- zinc-blende BP [No. 216], under +2.25% shear between [110] and [001]: HSEsol calculated smallest direct gap 4.028 eV; vs measured: BP (F-43m): smallest direct gap 4.25 eV (film, photo- and electroreflectance)
- zinc-blende CdS: HSE06@PBE calculated smallest direct gap 2.038 eV; vs measured: band gap 2.4 eV (zincblende, 300 K, direct)